Computed values

crystal  space group  system  theory  remark  result  measured
MnFe2Co2Ni7  Pmmm  -  DFT-PBE  -  formation energy -0.07 eV per atom  -
In4Sb3P  P-43m  uniaxial strain ε = -0.75% along [110]  DFT (LDA)  -  ρ_calc 5.716 g/cm^3; mean distance to the closest neighbouring atom 2.652 Å; minimum first-shell distance around Sb 2.770 Å; longest Sb bond length in the first coordination shell 2.775 Å; mean ε_trans 0.235 %  -
TaWS2Se2  P-6m2  uniaxial strain ε = +1.6% along [11-20]  DFT-PBE  -  mean density of states in a window of roughly ±0.2 eV centred on E_F 0.433 states/eV per atom  -
KLaTi2O6  Pmm2  +2.4% uniaxial strain along [001], other dimensions held  DFT-PBE  -  mean distance to the closest neighbouring atom 2.056 Å; minimum first-shell distance around Ti 1.831 Å; longest Ti bond length in the first coordination shell 2.291 Å  -
VSn2S5Se  P3m1  -2.4% uniaxial strain along [1-100]  DFT (LDA)  -  magnetization M 0.11 μB per atom  -
SnSiO4  P21/c  +2.4% biaxial strain in the (001) plane  DFT-r2SCAN  -  theoretical minimum direct band gap 2.666 eV  -
Sb2Te3  -  2D sheet, -0.5% equibiaxial in-plane strain  DFT (LDA)  -  strain energy E_s 0.446 meV/atom; average in-plane stress (tensile positive) -0.423 N/m  -
CsBaBr3  Pnma  -  DFT (LDA)  doubtful: it includes the strain energy of another functional's geometry  formation energy -2.26 eV per atom  -
Ga3Li  Pm-3m  (111) in-plane biaxial strain of -1.6%  DFT-PBE  -  lattice constant a 4.062 Å; ρ_calc 5.357 g/cm^3; mean distance to the closest neighbouring atom 2.840 Å; minimum first-shell distance around Li 2.840 Å; longest Li bond length in the first coordination shell 2.904 Å; ε_⊥ (normal to the (111) plane) 1.699 %  -
D022 TaAl3  -  uniaxial strain ε = -2% along [110]  DFT-PBEsol  -  mean density of states in a window of roughly ±0.2 eV centred on E_F 0.153 states/eV per atom; mean Fermi speed 3.566 10⁵ m/s; strain energy E_s 6.361 meV/atom; applied uniaxial stress (σ > 0 for tension) -6.744 GPa  -
HfSnGe2O8  Cmm2  (010) in-plane biaxial strain of -2.4%  SevenNet-l3i5 (machine-learned potential)  -  strain energy E_s 23.16 meV/atom; average in-plane stress (σ_xx + σ_yy)/2 (tensile > 0) -14.57 GPa  -
AgSb2AlS5  P3m1  -  DFT (LDA)  -  V/N 19.7 A^3/atom  -
B6P  R-3m  -  DFT-PBEsol  -  formation energy -0.29 eV per atom  formation enthalpy -129.7 kJ/mol (298 K, from white phosphorus; uncertainty up to 25 kcal/mol; assumed Debye temperature used, vapour equilibrium)
W3MoS8  P-6m2  -  DFT (LDA)  -  theoretical minimum direct band gap 1.499 eV  Mo0.25W0.75S2 (alloy, P63/mmc): band gap 2.27 eV (1 layer, 300 K, scanning tunnelling spectroscopy)
CrGaS2Cl2  Pmm2  lattice fixed to that of CrGaS2Br2  DFT (LDA)  -  theoretical band gap 0.22 eV  -
NaNCO  R3m  uniaxial strain ε = +2.4% along [0001]  DFT-PBE  -  mean ε_trans -0.807 %  -
PbZnS2  P63mc  -  rVV10  -  V/N 24.8 A^3/atom  -
Mg2InAl3O8  Cm  (100) in-plane biaxial strain of -0.8%  DFT-PBEsol  -  lattice constant a 16.87 Å; cell parameter along the b axis 3.150 Å; lattice constant c 5.492 Å; ρ_calc 4.265 g/cm^3; mean distance to the closest neighbouring atom 1.905 Å; minimum first-shell distance around Al 1.811 Å  -
SrAl2TiO6  P4/mmm  -  HSE06+D3(BJ)-ATM  -  theoretical band gap 1.28 eV  -
Be2SnSe6O  -  2D sheet  HSE06@PBE  -  VBM depth below vacuum 6.53 eV  -
Ga2B2N3As  Pmm2  -  PBE+D3(BJ)  -  mean density of states in a window of roughly ±0.2 eV centred on E_F 0.170 states/eV per atom  -
W3Mo5N8  P-3m1  -  DFT-PBE  doubtful: the cells may differ in a second way, such as a distortion that only some of them made, so their differences needn't come from the stated change  mean density of states in a window of roughly ±0.4 eV centred on E_F 0.452 states/eV per atom; ΔE vs. Cm order 12.21 meV/atom  -
Pt  Fm-3m  -  revTPSS  -  mean density of states in a window of roughly ±0.2 eV centred on E_F 1.751 states/eV per atom; mean Fermi speed 4.366 10⁵ m/s; G_Hill 65.80 GPa; E_VRH 183.6 GPa; elastic tensor component C11 358.1 GPa; elastic tensor component C12 257.8 GPa  shear modulus 63.7 GPa (fcc), Young's modulus 168 GPa (293 K), C11 347 GPa (cubic, single crystal, 298 K), C12 250.7 GPa (single crystal, 300 K)
HfZrGe2O8  Pmm2  -  SevenNet-l3i5 (machine-learned potential)  -  V/N 10.4 A^3/atom  -
rutile TiO2  P42/mnm  -  rev-vdW-DF2  doubtful  average electron effective mass 0.85 m0  TiO2 (anatase, I41/amd): electron mass 1 m_e (smallest effective mass, slightly oxygen-deficient)
ScAuGa  P63mc  (0001) in-plane biaxial strain of +1.6%  PET-MAD-S 1.6 (machine-learned potential)  -  strain energy E_s 5.296 meV/atom; average in-plane stress (σ_xx + σ_yy)/2 (tensile > 0) 2.873 GPa  -
Mg3Cd4HgSe8  Pm  (010) in-plane biaxial strain of -2%  DFT (LDA)  -  V/N 26.0 A^3/atom  -
CsLaCl4  R-3m  6 GPa  WC  without LO-TO splitting  highest phonon wavenumber at q = 0 (without LO–TO splitting) 280 cm⁻¹  -
alpha-WO3  P4/nmm  uniaxial strain ε = +1% along [110]  PET-MAD-S 1.6 (machine-learned potential)  -  strain energy E_s 1.968 meV/atom; applied uniaxial stress (σ > 0 for tension) 4.410 GPa  -
ScIrAs  P-62m  -  DFT-PBEsol  -  V/N 16.1 A^3/atom  -
FeN  Fm-3m  -  WC  not the ground state  mean density of states in a window of roughly ±0.2 eV centred on E_F 1.227 states/eV per atom; mean Fermi speed 2.748 10⁵ m/s; degree of spin polarisation around E_F -52.57 %; largest single-site spin moment (m_max) 1.543 μ_B  -
CuAu-type InGaAs2  -  uniaxial strain ε = +3% along [110]  DFT-PBE  without LO-TO splitting  highest phonon wavenumber at q = 0 (without LO–TO splitting) 230 cm⁻¹  -